rVV10 run on WOBr3 (tungsten oxytribromide) (No. 12), [100] axis strained uniaxially by +2% (remark: without LO-TO splitting) finished: highest phonon wavenumber at q = 0 (without LO–TO splitting) = 542 1/cm
DFT (PBEsol) run on Hg4CdS5 (No. 160) (remark: without LO-TO splitting) finished: highest phonon wavenumber at q = 0 (without LO–TO splitting) = 286 1/cm
DFT (PBEsol) run on CaMnCr4Se8 (F-43m) (remark: without LO-TO splitting) finished: highest phonon wavenumber at q = 0 (without LO–TO splitting) = 287 1/cm
EAM (force field) run on Mo2WAl (No. 225) (remark: without LO-TO splitting) finished: highest phonon wavenumber at q = 0 (without LO–TO splitting) = 270 1/cm
MACE-MPA-0 (machine-learned potential) run on YNi3Cu2 (No. 191) (remark: without LO-TO splitting) finished: highest phonon wavenumber at q = 0 (without LO–TO splitting) = 277 1/cm
DFT (PBEsol) run on Nb2Ni3RhAl6 (I4mm), at 20 GPa (remark: without LO-TO splitting) finished: highest phonon wavenumber at q = 0 (without LO–TO splitting) = 425 1/cm
HSE06 hybrid DFT run on ThSi2-type yttrium disilicide, +3% axial strain along [100] at fixed cross-section (remark: without LO-TO splitting) finished: highest phonon wavenumber at q = 0 (without LO–TO splitting) = 416 1/cm
HSE06 hybrid DFT run on Ta4Ti3 (No. 191) (remark: without LO-TO splitting) finished: highest phonon wavenumber at q = 0 (without LO–TO splitting) = 385 1/cm
r²SCAN+D3(BJ) run on WNbS2Se2 (No. 156) (remark: without LO-TO splitting) finished: highest phonon wavenumber at q = 0 (without LO–TO splitting) = 405 1/cm
DFT (PBEsol) run on Co2AlGe2 (No. 164), ε_biax = +2% in the (0001) plane (remark: without LO-TO splitting) finished: highest phonon wavenumber at q = 0 (without LO–TO splitting) = 332 1/cm
PET-OMat-S+D3(BJ) (machine-learned potential) run on IO2F (Cc), +3% biaxial strain in the (010) plane, other dimensions held (remark: without LO-TO splitting) finished: highest phonon wavenumber at q = 0 (without LO–TO splitting) = 854 1/cm
PET-OMAD-S+D3(BJ) (machine-learned potential) run on α-PbO2 (Pbcn), -0.5% uniaxial strain along [100] (remark: without LO-TO splitting) finished: highest phonon wavenumber at q = 0 (without LO–TO splitting) = 602 1/cm [expt.: unstrained PbO2 (P42/mnm): highest zone-centre phonon 653 cm⁻¹ (Raman)]
r2SCAN meta-GGA run on Hf2GeN4 (No. 122), +2.4% axial strain along [001] at fixed cross-section (remark: without LO-TO splitting) finished: highest phonon wavenumber at q = 0 (without LO–TO splitting) = 781 1/cm
DFT (PBEsol) run on Li2TlAsO4 (I-42m) (remark: without LO-TO splitting) finished: highest phonon wavenumber at q = 0 (without LO–TO splitting) = 755 1/cm
SevenNet-l3i5 (machine-learned potential) run on SrSbAs (No. 156) (remark: doubtful; without LO-TO splitting) finished: highest phonon wavenumber at q = 0 (without LO–TO splitting) = 85 1/cm
r2SCAN meta-GGA run on CoNi2 (No. 139), ε_biax = +1% in the (001) plane (remark: without LO-TO splitting) finished: highest phonon wavenumber at q = 0 (without LO–TO splitting) = 286 1/cm